First-principles data

Calculations on the titanium cobalt sulfide Ti6CoS2 in P-62m (+5.4% shear strain between [0001] and [1-100]) with r2SCAN-L yield a density of states N(E) averaged over approximately E_F ± 0.2 eV of 0.672 states/eV per atom.
With DFT-PBEsol, we obtain for intermetallic Mg6RhPt5 in Cmmm (-3% uniaxial strain along [010]) a calculated bandgap energy of 0.00 eV.
Calculations on intermetallic Ta2TiWCo8 in P-4m2 with vdW-DF yield a calculated bandgap energy of 0.00 eV.
With evGW0@r2SCAN, we obtain for GaBAs2 in Pmc21 a calculated E_g (direct) of 1.034 eV.
Calculations on AuFe4GeC2 in P-6m2 with PBEsol+DMFT yield a largest long-lived d-shell local moment in the paramagnetic state of 1.194 Bohr magnetons, a largest equal-time local magnetic moment of any d shell of 2.018 Bohr magnetons and a quasiparticle mass renormalization of 2.522.
Calculations on Zn4CdSe3Te2 in Cm (+0.8% biaxial strain in the (001) plane) with SevenNet-0 (machine-learned potential) yield an elastic strain energy of 0.619 meV/atom and a mean biaxial stress (tension positive) of 0.456 GPa.
Calculations on CoAsS in P2/m with DFT-PBEsol yield a V/N of 14.6 Å^3/atom. When CoAsS (Pca21) is measured, the volume is 14.51 Å³/atom (diffraction).
With r2SCAN+D3(BJ), we obtain for the indium telluride In3Te4 in R-3m (+1.6% uniaxial strain along [1-100]) an average transverse strain of -0.479 %.
Calculations on Ba2AgSbO6 in I4/m (+1.2% uniaxial strain along [001]) with SCAN0 yield a calculated bandgap energy of 3.11 eV.
With LAK, we obtain for Nb3C2N in Immm a density of states N(E) averaged over approximately E_F ± 0.2 eV of 0.357 states/eV per atom.
With MACE-MPA-0 (machine-learned potential), we obtain for intermetallic Co4PtFe4 in I4/mmm a C44 of 110.2 GPa, a Poisson's ratio from the Hill-averaged bulk and shear moduli of 0.343, a v_L (polycrystal) of 5.011 km s⁻¹, a speed of sound (shear waves, polycrystal) of 2.451 km s⁻¹ and an elastic Debye temperature θ_D of 356.2 K.
Calculations on SrGa2As2 in P63/mmc with DFT-PBEsol yield an enthalpy of formation of -0.63 eV per atom.
Calculations on Mn4Fe8NiPt in C2 with DFT (r2SCAN) (remark: doubtful: the result may owe much to the strain of another method's geometry) yield a net spin moment of 2.55 μ_B/atom.
With SCAN0, we obtain for Ga2BiSbO8 in Immm a calculated E_g (direct) of 2.536 eV.
With DFT (r2SCAN), we obtain for Hg3Cd2S2Se3 in Cm (-1.2% biaxial strain in the (100) plane) a maximum first-shell bond length around sulfur of 2.589 Å and a relative change in the (100) interplanar spacing of 1.393 %.
Calculations on the cobalt gallium germanide Co4Ga3Ge in P4/mmm with DFT-PBEsol yield a lattice constant a of 2.843 Å, a lattice parameter c of 11.47 Å, a density of 9.274 g/cc and a mean nearest-neighbor separation of 2.455 Å.
Calculations on intermetallic TaMoW4 in C2/m with WC yield a density of states N(E) averaged over approximately E_F ± 0.2 eV of 0.418 states/eV per atom.
Calculations on Sn5S2Se2Te in R3m (at 2 GPa) with DFT-PBEsol yield a V/N of 25.2 Å^3/atom.
Calculations on C6H6In2Br2Se4 in P-1 (at 1 GPa) with rVV10 yield an electron effective mass of 0.74 m₀.
Calculations on In2Se in P-3m1 with WC (remark: doubtful: it includes the strain energy of another functional's geometry) yield an enthalpy of formation of -0.33 eV per atom.
With HSE06+D3(BJ), we obtain for CH7N7O4 in Pc (+3.6% biaxial strain in the (001) plane, other dimensions held) a calculated bandgap energy of 4.10 eV.
Calculations on the cesium rubidium iron fluoride Cs2RbFeF6 in I4/m (spins ferromagnetic) with hybrid DFT (HSE06) yield a net spin moment of 0.50 μ_B/atom.
With HSE12, we obtain for the cerium iridium palladium silicide Ce2Ir3PdSi4 in P-4m2 (at 10 GPa) a net spin moment of 0.19 μ_B/atom.
Calculations on the iron gallium silicide Fe4Ga3Si in Im-3m with DFT-PBEsol yield a calculated bandgap energy of 0.00 eV.